Simulation summary

Calculations on PtLa$_{2}$Te in R-3m with PBEsol yield an electronic density of states near the Fermi level (within about 0.2 eV) of 0.571 states/eV per atom and a mean magnitude of the group velocity on the Fermi surface of 3.042 10⁵ m/s.

Calculations on niobium digermanide in I4/mmm with MACE-MPA-0 (machine-learned potential) yield an elastic stiffness coefficient c$_{44}$ of 97.36 GPa, a polycrystalline Poisson's ratio ν (Hill average) of 0.267, a longitudinal sound velocity v$_{l}$ (polycrystalline) of 5.903 km s⁻¹, a transverse elastic wave velocity in the polycrystal of 3.327 km s⁻¹ and a θ$_{D}$ from the mean sound velocity of 431.1 K.

With LDA, we obtain for Al$_{2}$GaInSbAs$_{3}$ in Cm (remark: doubtful: the gap is so narrow that the bands may be inverted) a conduction-band effective mass of 0.04 m_0.

Calculations on thallium(III) oxychloride in Pmmn with r²SCAN+D3(BJ) yield a volume per atom of 21.1 Å^3/atom.

With LDA, we obtain for Sr2LaTaO6 in R-3 a conduction-band effective mass of 0.66 m_0.

Calculations on ZnAgHfMg in F-43m with r²SCAN yield a lowest q = 0 optical phonon frequency ν$_{opt}$ (minus sign if imaginary) of 115.3 1/cm and a mean free path of electrons at 300 K of 9.141 nm.

Calculations on CuAgBa$_{2}$ in R3m with HSE06 yield a ΔE$_{f}$ of -0.15 eV per atom.

With r²SCAN, we obtain for Mg3Zn2O5 in I4/mmm a volume per atom of 9.5 Å^3/atom.

With LDA, we obtain for selenious anhydride in P4$_{2}$/mbc ((001)-plane biaxial strain: -3%) an E(ε) − E(0) of 6.744 meV atom⁻¹ and a mean in-plane normal stress in the tension-positive convention of -2.946 GPa.

With LDA, we obtain for NiAs-type titanium monosulphide (under +3% shear between [11-20] and [1-100]) (remark: without LO-TO splitting) an ω$_{max}$(Γ) of 371 1/cm.

With MS0, we obtain for chalcopyrite MgSiP2 in I-42d a calculated minimum direct energy gap of 1.984 eV. As measured, MgSiP2 (I-42d) has a band gap of 2.34 eV (chalcopyrite, UV-vis-NIR transmittance).

Calculations on InAl2NAs2 in Imm2 (-0.75% biaxial strain in the (100) plane) with PBEsol yield a volume per atom of 19.4 Å^3/atom.

With r²SCAN, we obtain for BiLiRb$_{2}$ in Cmcm ((001)-plane biaxial strain: +1%) a lowest q = 0 optical phonon frequency ν$_{opt}$ (minus sign if imaginary) of 39.98 1/cm.

With SCAN, we obtain for HfMoS2Te2 in P-6m2 (remark: doubtful: it includes the strain energy of another functional's geometry) a ΔE$_{f}$ of -0.92 eV per atom.

With M06-SX, we obtain for B2PSb in R3m (-1% uniaxial strain along [11-20]) a calculated band gap of 0.76 eV.

With LDA, we obtain for AgCu2In in Ama2 (remark: doubtful: it includes the strain energy of another functional's geometry) a ΔE$_{f}$ of 0.04 eV per atom.